First-principles data

Calculations on wurtzite CdTe (P63mc) with Stillinger-Weber (force field) yield a volume per atom of 34.0 A^3/atom. In the lab, CdTe (F-43m) shows a volume of 34.01 Å³/atom (diffraction).